{"formula": "WMoSi₄ (tungsten molybdenum silicide)", "sg": "No. 141", "case": "(001) slab, 3.9 Å thick", "xc": "DFT-PBEsol", "mean nearest-neighbor separation [Å]": 2.497, "geometric slab thickness excluding atomic radii [Å]": 2.457, "min. internuclear distance [Å]": 2.457}
{"formula": "HfZrTiN3", "sg": "I4mm", "case": "neutral N vacancy (next to 4 Hf, 1 Ti and 1 Zr), 30-atom cell", "xc": "DFT-PBE", "electronic density of states near the Fermi level (within about 0.4 eV) [states/eV per atom]": 0.395}
{"formula": "In₂GaAs₂Sb(100) slab", "sg": "No. 44", "case": "8.6 Å thick", "xc": "HSE03", "electron affinity (EA) [eV]": 3.69}
{"formula": "Si₆C₅Ge", "sg": "No. 157", "case": "Pb on the Si site (site 3 of 3), 1 in every 18 substituted", "xc": "HSE06@PBE", "calculated largest gap near E_F [eV]": 1.945, "calculated E_gap (HOMO-LUMO) [eV]": 1.945}
{"formula": "HfTe₂ (hafnium ditelluride)", "sg": "No. 164", "case": "neutral native Te interstitial, Hf-rich limit, 27-atom supercell", "xc": "DFT-PBE", "remark": "doubtful: it includes the strain energy of another functional's geometry", "formation energy [eV]": 5.38}
{"formula": "Hf₃Se₅S", "case": "free-standing 2D crystal", "xc": "DFT-PBE", "electron affinity (EA) [eV]": 4.96}
{"formula": "wurtzite aluminum nitride(101̄0) slab", "case": "10.8 Å thick", "xc": "PBE+D3", "ionization energy [eV]": 5.62, "measured": "AlN (P63mc): ionisation energy = 9.5 eV (air-exposed epitaxial film, unchanged after sputter and anneal, synchrotron ARUPS)"}
{"formula": "TiS₂ (titanium(IV) sulfide)", "case": "vanadium on the Ti site in a sheet, 1 in every 12 substituted", "xc": "DFT-PBE", "remark": "doubtful: the moment doesn't fit the electron count, so bands are partly filled on this k-mesh", "total magnetization of the cell [Bohr magnetons]": 1.26, "largest atomic spin magnetic moment [Bohr magnetons]": 0.984}
{"formula": "Li₂CaSiO₄ (lithium calcium silicate)", "sg": "No. 121", "xc": "DFT-r2SCAN", "calculated energy band gap [eV]": 6.23}
{"formula": "Mo6IrAu", "sg": "Pm-3", "case": "In substituting for Au, 1 in 4", "xc": "DFT-PBE", "remark": "doubtful: the average over energy may be far from the value at the Fermi level itself, and can even change the other way", "electronic density of states near the Fermi level (within about 0.4 eV) [states/eV per atom]": 1.006}
{"formula": "monoclinic ZrO2", "sg": "P21/c", "case": "(001) surface, 5.2 Å film", "xc": "SevenNet-0 (machine-learned potential)", "E_surf [J/m^2]": 1.03, "measured": "ZrO2 (monoclinic, P21/c): mean surface energy = 1.9 J/m² (surface enthalpy, derived from experimental data)"}
{"formula": "CaGa₄O₇ (calcium gallium oxide)", "sg": "No. 15", "case": "neutral O monovacancy (site 4 of 4), 24-atom supercell, referenced to the pure elements", "xc": "DFT-PBEsol", "remark": "doubtful: it includes the strain energy of another functional's geometry", "formation energy [eV]": 4.64}
{"formula": "AlBN₂", "sg": "No. 8", "case": "Cd on the Al site, with 12.5% cadmium", "xc": "DFT-HSE06", "remark": "doubtful: a missing or small moment may come from starting with too little spin, or none", "calculated largest gap near E_F [eV]": 3.665, "calculated E_gap (HOMO-LUMO) [eV]": 0.000, "total magnetization of the cell [Bohr magnetons]": 0.000, "largest atomic spin magnetic moment [Bohr magnetons]": 0.000}
{"formula": "Ga₂Al₃As₄Sb", "sg": "No. 160", "case": "Zn on the Al site (site 1 of 3), 1 in every 12 substituted", "xc": "DFT-PBEsol", "lattice constant a [Å]": 4.057, "lattice parameter c [Å]": 50.14, "⟨d_NN⟩ (dopant site, 4-fold coordination) [Å]": 2.443, "atomic volume change ΔΩ/Ω_0 [%]": -0.387}
{"formula": "TiNb2MnP2", "sg": "Pmn21", "xc": "DFT-PBEsol", "magnetization M [Bohr magnetons per atom]": 0.29}
{"formula": "hexagonal sodium bismuthide(0001) slab", "sg": "No. 194", "case": "9.6 Å thick", "xc": "DFT-PBEsol", "mean nearest-neighbor separation [Å]": 3.144, "geometric slab thickness excluding atomic radii [Å]": 7.753, "min. internuclear distance [Å]": 3.129}
{"formula": "HfTaSn₂S₈ (hafnium tantalum tin sulfide)", "sg": "No. 10", "xc": "PET-OMat-S (machine-learned potential)", "remark": "doubtful: it includes the strain energy of another functional's geometry", "formation energy per atom [eV per atom]": -0.79}
{"formula": "Sr₂CaMgF₈ (strontium calcium magnesium fluoride)", "sg": "No. 139", "xc": "DFT-r2SCAN", "remark": "doubtful: it includes the strain energy of another functional's geometry", "mixing energy relative to SrCaF₄ and SrMgF₄ in the P4/mmm structure [meV per atom]": 4.148}
{"formula": "W-Mo compound WMo", "sg": "No. 47", "case": "(001) slab, 6.7 Å thick", "xc": "DFT-PBE", "electronic density of states near the Fermi level (within about 0.2 eV) [states/eV per atom]": 0.858}
{"formula": "ZnCd₅Te₆ (zinc cadmium telluride)", "sg": "No. 157", "case": "neutral Zn-on-Cd antisite defect (site 2 of 2), 36-atom supercell, referenced to the pure elements", "xc": "r²SCAN+D4", "remark": "doubtful: it includes the strain energy of another functional's geometry", "formation energy [eV]": 0.02}
{"formula": "TiSiC₂(101̄0) slab", "sg": "No. 186", "case": "11.2 Å thick", "xc": "DFT-PBEsol", "E_surf [J/m^2]": 2.05}
{"formula": "CeLaFe2Si2", "sg": "P4mm", "xc": "DFT-PBEsol", "lattice constant a [Å]": 4.029, "lattice parameter c [Å]": 6.834}
{"formula": "zinc-blende cuprous chloride(110) slab", "case": "9.4 Å thick", "xc": "DFT-PBEsol", "E_surf [J/m^2]": 0.02}
{"formula": "WMoGeSi₃(010) slab", "sg": "No. 38", "case": "9.1 Å thick", "xc": "SCAN", "E_vac − E_F [eV]": 4.34}
{"formula": "HfSi₃O₈", "sg": "No. 71", "xc": "DFT-PBEsol", "formation energy per atom [eV per atom]": -2.87}
{"formula": "GaAl₂Sb₃ (gallium aluminum antimonide)", "sg": "No. 156", "case": "neutral Sb monovacancy (next to 4 Al), 24-atom supercell, referenced to the pure elements", "xc": "PW91", "remark": "doubtful: it includes the strain energy of another functional's geometry", "formation energy [eV]": 3.25}
{"formula": "brucite H2MgO2", "sg": "P-3m1", "xc": "PBE+D3(BJ)", "volume [Å3/atom]": 7.9, "measured": "volume = 8.15 Å³/atom (diffraction)"}
{"formula": "RbO (rubidium oxide)", "sg": "No. 71", "case": "(100) slab, 6.2 Å thick", "xc": "WC", "calculated energy band gap [eV]": 0.83}
{"formula": "LaIrGe₃ (lanthanum iridium germanide)", "sg": "No. 107", "case": "neutral La monovacancy, supercell size: 25 atoms", "xc": "RPBE", "electronic density of states near the Fermi level (within about 0.4 eV) [states/eV per atom]": 0.357}
{"formula": "TaSnS4", "sg": "P-3m1", "case": "neutral H interstitial, 24-atom cell", "xc": "r²SCAN+D3(BJ)", "electronic density of states near the Fermi level (within about 0.4 eV) [states/eV per atom]": 0.241}
{"formula": "In₂GaAl₂As₅ (indium gallium aluminum arsenide)", "sg": "No. 8", "xc": "HSE06@PBE", "calculated energy band gap [eV]": 1.29}
{"formula": "SnGe (tin germanide)", "sg": "No. 156", "case": "(112̄0) slab, 8.6 Å film with H-terminated surfaces", "xc": "PBEsol+D3(BJ)", "electron affinity (EA) [eV]": 3.87}